CsKAuSb in Ama2
functional: PBEsol
Debye temperature (elastic): 102.0 K

Pb2Zn3S2Se3 in R3m
functional: optB86b-vdW
calculated energy band gap: 0.23 eV

HfNbW2C4 in Pmm2
functional: LDA
electronic density of states near the Fermi level (within about 0.2 eV): 0.394 states/eV per atom

LuHfSbO6 in P312
functional: HISS
calculated energy band gap: 5.96 eV

ordered CdSnAs0.5PSb0.5 in C2
functional: PET-OMat-S (machine-learned potential)
remark: without LO-TO splitting
highest optical phonon frequency at Γ: 294 cm-1

B19 VPt, +3% strain applied along the [001] axis
functional: LAK
mean atomic volume: 14.6 Å^3/atom
observed: unstrained VPt (P4/mmm): volume 14.08 Å³/atom (diffraction)

Cu2SnBr6 in R-3, at 8 GPa
functional: r2SCAN+D3(BJ)
mean atomic volume: 21.4 Å^3/atom

In5NP4 in R3m
functional: HISS
calculated smallest valence-to-conduction band gap at the same k-point: 0.296 eV
hole conductivity effective mass (directional harmonic mean): 0.164 m_0

W3In in Pm-3n
functional: HSE06
mean atomic volume: 16.5 Å^3/atom

Mg2YSi2 in P4/mmm
functional: PET-OMAD-S (machine-learned potential)
formation enthalpy: -0.43 eV atom⁻¹

BaSnF6 (barium hexafluorostannate) in Cmme
functional: N12-SX
calculated smallest valence-to-conduction band gap at the same k-point: 7.004 eV

Ta3In in P4/mmm
functional: optB88-vdW
remark: without LO-TO splitting
highest optical phonon frequency at Γ: 176 cm-1

Sr3GaO in Pm-3m
functional: r2SCAN
mean atomic volume: 27.0 Å^3/atom

ScNi4Au in F-43m
functional: r2SCAN+SOC
mean atomic volume: 12.8 Å^3/atom

rutile SnO2 in P42/mnm, +3% shear strain between [001] and [110]
functional: rigid-ion Morse (force field)
energy difference ΔE with respect to the unstrained lattice: 4.217 meV/atom
shearing stress: 3.763 GPa

Sc2InY3N6 in P-3m1
functional: PBEsol
Debye temperature (elastic): 626.5 K

B3N2P in I-4m2
functional: GAM
C33: 571.4 GPa
C44: 293.6 GPa
Poisson's ratio from the Hill-averaged bulk and shear moduli: 0.121
empirically estimated Vickers hardness: 38.70 GPa
longitudinal wave velocity of the polycrystalline aggregate: 13.45 km s⁻¹
polycrystalline shear wave velocity: 8.832 km s⁻¹

Sr2HfSnO6 in C2/m
functional: DD-r2SCANH
calculated energy band gap: 7.18 eV

Ag2H6N2IBr in Pm
functional: LDA
remark: doubtful: it includes the strain energy of another functional's geometry
energy of mixing ΔE_mix (reference states: AgH3NBr and AgH3NI, both in space group P21/m): 3.730 meV/atom

Ti4IrPt3Ge4 in P-43m
functional: PET-OMAD-S (machine-learned potential)
Hill-averaged shear modulus G_H: 49.63 GPa
modulus of elasticity (Hill average): 134.3 GPa
highest Γ-point phonon frequency of the simulation cell: 281.4 cm-1
energy of mixing ΔE_mix (reference states: TiPtGe and TiIrGe, both in space group F-43m): -20.46 meV/atom
Poisson's ratio from the Hill-averaged bulk and shear moduli: 0.353
longitudinal wave velocity of the polycrystalline aggregate: 4.649 km s⁻¹

Sr2AlO3H in I4mm, -1.5% equibiaxial strain in (110)
functional: PBEsol
energy difference ΔE with respect to the unstrained lattice: 4.613 meV/atom
direction-averaged in-plane stress σ_ip (positive for tension): -3.999 GPa

ZnCdAl2Br8 in P1, on the lattice of ZnCdAl2Cl8
functional: SevenNet-l3i5+D3(BJ) (machine-learned potential)
lowest Γ-point phonon frequency excluding acoustic modes (imaginary reported as negative): 32.43 cm-1

La2Ir2Ag in Immm
functional: rev-vdW-DF2
remark: doubtful: it includes the strain energy of another functional's geometry
formation enthalpy: -0.57 eV atom⁻¹

LaHfNbO6 in P-31c
functional: SevenNet-l3i5+D3(BJ) (machine-learned potential)
compression modulus: 134 GPa